First-principles data

* LiBSiS4 [I-4, No. 82]: PBEsol volume 18.0 Å³ per atom
* Zn2PbSeS3 [Cm]: PBEsol volume 23.0 Å³ per atom
* RhNiMg2 [P4/mmm]: HSE06 volume 14.2 Å³ per atom
* iridium oxide [P4_2/mnm, No. 136], uniaxially strained by +2% along [100]: HISS volume 10.3 Å³ per atom [observed: unstrained IrO2 (P42/mnm): volume = 10.68 Å³/atom (diffraction)]
* ZnRbP [P6_3/mmc, No. 194]: PBEsol volume 25.5 Å³ per atom
* SBr [Aea2, No. 41]: r2SCAN+rVV10 (remark: doubtful: it relaxed to a cell whose proportions differ from the given one's by over 8%) volume 28.5 Å³ per atom [observed: volume = 30.02 Å³/atom (diffraction)]
* NaCs2AsBr6 [Fm-3m, No. 225]: LDA volume 31.2 Å³ per atom
* AlGaN2 [R3m, No. 160], ε_biax = +3.6% in the (0001) plane: CHGNet 0.3.0 (machine-learned potential) volume 11.7 Å³ per atom